First-principles data

NaCl-type indium arsenide was studied in BLYP, where its atomic volume equals 26.0 Å³/atom. As measured, InAs (F-43m) has a volume of 27.79 Å³/atom (diffraction). Within HSE06+D3, GeH2ClI [Pna21] is found to have an atomic volume of 26.4 Å³/atom. Within MACE-MPA-0 (machine-learned potential), GdFeGe<sub>2</sub> [#63] is found to have an atomic volume of 18.7 Å³/atom. Within hybrid DFT (HSE06), B4BiAsSb2 [Amm2] (-0.8% biaxial strain in the (001) plane) is found to have an atomic volume of 17.1 Å³/atom. C16H14IN3Se2 [P1] was studied in r²SCAN+rVV10, where its atomic volume equals 11.6 Å³/atom. CSe2 [Pbcn] was studied in PET-OMat-S+D3(BJ) (machine-learned potential), where its atomic volume equals 29.2 Å³/atom. Cd3AlGa2Bi3Te3 [Cc] was studied in DFT (r2SCAN), where its atomic volume equals 33.6 Å³/atom. Within DFT-PBEsol, In<sub>5</sub>GaN<sub>2</sub>As<sub>4</sub> [#8] (-2% (010) biaxial strain) is found to have an atomic volume of 22.1 Å³/atom. C<sub>4</sub>H<sub>6</sub>N<sub>2</sub>O<sub>4</sub> [#2] (at 1 GPa) was studied in r²SCAN+D3(BJ), where its atomic volume equals 8.3 Å³/atom. In the lab, C4H6N2O4 (P-1) at ambient pressure shows a volume of 9.08 Å³/atom (150 K, diffraction). Ru9Pt [P-6m2] (at 5 GPa) was studied in GFN1-xTB (tight binding), where its atomic volume equals 14.2 Å³/atom. Within DFT-PBEsol, huanzalaite (magnesium tungstate) (ε_[100] = -0.75%, uniaxial) is found to have an atomic volume of 10.9 Å³/atom. Measurements on unstrained MgWO4 (P2/c) find a volume of 10.98 Å³/atom (diffraction). Within DFT-PBEsol, La3AuN3 [P4/mmm] is found to have an atomic volume of 17.9 Å³/atom. Within DFT-PBEsol, Bi<sub>2</sub>Ge<sub>2</sub>S<sub>7</sub> [#12] is found to have an atomic volume of 25.6 Å³/atom. Within SevenNet-0 (machine-learned potential), CoNi<sub>7</sub>B<sub>4</sub> [#38] (ε_[001] = -1%, uniaxial) is found to have an atomic volume of 8.8 Å³/atom. Within hybrid DFT (HSE06), HfGe3O8 [Cc] is found to have an atomic volume of 9.8 Å³/atom. Within optB88-vdW, 1T-platinum disulfide is found to have an atomic volume of 19.1 Å³/atom. Measurements on it find a volume of 18.26 Å³/atom (diffraction).